Simulation summary

MACE-MPA-0 (machine-learned potential) run on PdNi in R-3m, rhombohedral finished: V/N = 13.4 Å3/atom
PET-OMAD-S (machine-learned potential) run on Ba4Zn2Bi3Sb in Cm, monoclinic finished: V/N = 36.1 Å3/atom
GGA-PBE run on antifluorite K2ReCl6 in Fm-3m, cubic (remark: not the ground state) finished: V/N = 27.9 Å3/atom [measured: volume = 26.64 Å³/atom (diffraction)]
GGA-PBE run on Cd2TeSe in P-4m2 finished: V/N = 33.0 Å3/atom